First-principles data

Crystal; Symmetry; Case; Method; Remark; Result; measured
NbO5Ta; Pmm2; biaxially strained by +1% in the (001) plane; PBE; -; volume 12.9 Å³ per atom; -
PbGe11; P3m1; -; PET-MAD-S 1.6 (machine-learned potential); -; bulk modulus B0 55 GPa; -
wurtzite TeZn; P63mc; -; PBEsol; doubtful; total (electronic + ionic) dielectric constant 11.0; TeZn (zincblende): static permittivity = 10.1 (clamped)
GeSi3; P-4m2; -; GFN1-xTB (tight binding); without LO-TO splitting; top zone-centre optical mode 436 1/cm; Si0.75Ge0.25 (diamond-type random alloy, Fd-3m): highest zone-centre phonon = 502 cm⁻¹ (film, 300 K, Raman scattering)
Nb2O5; I4/mmm; -; r2SCAN; doubtful: it includes the strain energy of another functional's geometry; ΔE relative to Pmmn 156.0 meV atom⁻¹; -
AlO3Sc; R3c; biaxially strained by -0.8% in the (0001) plane; PET-OMat-S (machine-learned potential); -; volume 9.9 Å³ per atom; unstrained AlO3Sc (Pnma): volume = 9.30 Å³/atom (293 K, diffraction)
AlN2W; P3m1; -; PBE; -; "(ρλ)_ab 16.30 10⁻¹⁶ Ω m²; product of resistivity and electron mean free path along the c direction 7.852 10⁻¹⁶ Ω m²"; -
α-MnTe; P63/mmc; -; PBE; not the ground state; "density of states at the Fermi energy 0.617 states/eV per atom; ⟨vF⟩ 4.050 10⁵ m/s; spin polarization around the Fermi energy 7.25 %; largest atomic spin magnetic moment 3.803 μB"; ordered moment = 5 μB (NiAs type, for Mn)
Hf2NbO6; P-3m1; -; r2SCAN+rVV10; doubtful: it includes the strain energy of another functional's geometry; ΔHf -3.43 eV per atom; -
O8Ti3Zr; C222; biaxially strained by +1.2% in the (100) plane; GFN1-xTB (tight binding); -; volume 11.0 Å³ per atom; -
Ge4S3Se5; C2; biaxially strained by +1% in the (001) plane; PBE; -; volume 28.6 Å³ per atom; -
VSe; Fm-3m; started as rocksalt; PET-OMat-S (machine-learned potential); not the ground state; ΔHf -0.33 eV per atom; -
CoNiSi8V2; R3m; biaxially strained by -1% in the (0001) plane; PET-MAD-S 1.6 (machine-learned potential); -; "elastic strain energy 2.426 meV atom⁻¹; mean in-plane stress σ∥ (positive = tensile) -2.917 GPa"; -
Li2Ni3O8Sb; R-3m; (0001)-plane biaxial strain: +4.5%, cell clamped out of plane; PBE; -; net magnetization 0.21 μB per atom; -
Ni3Te2; P21/m; -; PBEsol; -; calculated band gap 0.00 eV; -
Ge2MoNiPd2; P-4m2; biaxially strained by -2.4% in the (100) plane; PBEsol; -; volume 14.4 Å³ per atom; -